compound, space group, system, functional, remark, result, observed
Hf2VPt, P4/mmm, -, HSE06 hybrid DFT, -, ΔEf -0.55 eV per atom, -
FeS (ferrous sulfide), P-6m2, at 12 GPa, PBEsol+DMFT, not the ground state, calculated VBM–CBM gap 0.00 eV, "FeS (hexagonal troilite, P-62c) at ambient pressure: band gap 0.04 eV"
Ca1 F1 Mg1 P1, P4/nmm, -, r2SCAN+rVV10, -, ρ 2.681 g/cm^3; average distance from each atom to its closest neighbor 2.453 Å; unit cell dimension a 4.056 Å; c lattice constant 8.611 Å; mean Ca-site bond distance (CN = 4) 2.358 Å, -
Ba6 Bi3 Se2, I4/mmm, -, DFT (PBEsol), -, "near-Fermi-level density of states (DOS, window half-width ≈ 0.4 eV) 0.315 states/eV per atom", -